formula, space group, case, lab value, functional, remark, result
K₂TeBr₄I₂, "I4/m, tetragonal", -, -, PBEsol, -, electron effective mass 0.54 m_e
BaSrCd4Ag2Zn2, Amm2, -, -, MACE-MPA-0 (machine-learned potential), -, shear modulus (Hill average) 13.44 GPa; Young's modulus (Hill average) 35.69 GPa; highest zone-centre vibration of the computed cell 144.6 cm⁻¹; energy of mixing from BaCd2AgZn and SrCd2AgZn in the I4mm structure 1.732 meV/atom; Poisson's ratio (Hill average) 0.328; longitudinal speed of sound in a polycrystal 2.822 km/s
SrW₂O₆, "C2/m, monoclinic", "(001)-plane biaxial strain: -1.5%, cell clamped out of plane", -, r2SCAN, without LO-TO splitting, highest zone-center phonon 792 cm-1
Y₃Sc₂GaN₆, "P3m1, trigonal", -, -, PBEsol, doubtful: the gap is so narrow that the bands may be inverted, electron effective mass 0.24 m_e
YAuGe, P63mc, -, -, LDA, -, density of states within about 0.2 eV of the Fermi level 0.244 states/eV per atom
BaLaNO, "R3m, rhombohedral", +1% (10-10) biaxial strain, -, PBEsol, -, "energy relative to the unstrained cell 0.370 meV/atom; mean in-plane stress, positive in tension 0.932 GPa"
LiPdH, "P4/mmm, tetragonal", -, -, r2SCAN, -, "density of states within about 0.2 eV of the Fermi level 0.137 states/eV per atom; Drude plasma energy (mean over directions) 5.870 eV; Drude plasma energy (in the basal plane) 6.068 eV; Drude plasma energy (along c) 5.454 eV; resistivity times mean free path, ρλ (mean over directions) 14.75 10⁻¹⁶ Ω m²; resistivity times mean free path, ρλ (in the basal plane) 14.84 10⁻¹⁶ Ω m²"
NbZrAg, "I4mm, tetragonal", -, -, PBEsol, -, density of states within about 0.2 eV of the Fermi level 0.858 states/eV per atom; mean Fermi velocity 3.608 10⁵ m/s; elastic constant C11 172.7 GPa; elastic constant C12 87.98 GPa; elastic constant C13 109.5 GPa; elastic constant C33 205.1 GPa
CdSnAs2, P-4m2, -, "CdSnAs2 (chalcopyrite, I-42d): band gap 0.26 eV", vdW-DF2, -, calculated band gap 0.00 eV
Lu₂S₂Te, "Immm, orthorhombic", -, -, PBEsol, -, transverse speed of sound in a polycrystal 2.062 km/s; elastic Debye temperature 227.2 K
ZrPbO₄, "I4₁/a, tetragonal", -, -, PET-OMat-S (machine-learned potential), -, lowest optical phonon at the zone centre (negative if imaginary) -52.29 cm⁻¹
Sn2Si3Ge3, Pm, -, -, PBEsol, -, bulk modulus 66 GPa
TiVMoRu, "F-43m, cubic", -, -, PBEsol, -, density of states within about 0.2 eV of the Fermi level 0.725 states/eV per atom; mean Fermi velocity 4.319 10⁵ m/s; shear modulus (Hill average) 99.12 GPa; Young's modulus (Hill average) 260.9 GPa; elastic constant C11 422.4 GPa; elastic constant C12 143.1 GPa
In₃GaAlSb₅, "Imm2, orthorhombic", -, -, PBEsol, -, lowest optical phonon at the zone centre (negative if imaginary) 33.78 cm⁻¹; mean lattice thermal conductivity at 300 K 8.737 W/(m K); mean lattice thermal conductivity at 300 K with a single isotope of each element 8.790 W/(m K)
PtAu5, C2/m, at 8 GPa, -, PBEsol, -, lowest optical phonon at the zone centre (negative if imaginary) 69.15 cm⁻¹
2H-tungsten(IV) sulfide, "P6₃/mmc, hexagonal", sheared by +6.75% between the [0001] and [1-100] axes, "unstrained WS2 (P63/mmc): highest zone-centre phonon 438.3 cm⁻¹ (powder, 300 K, infrared reflectance)", HSE06+D3, without LO-TO splitting, highest zone-center phonon 461 cm-1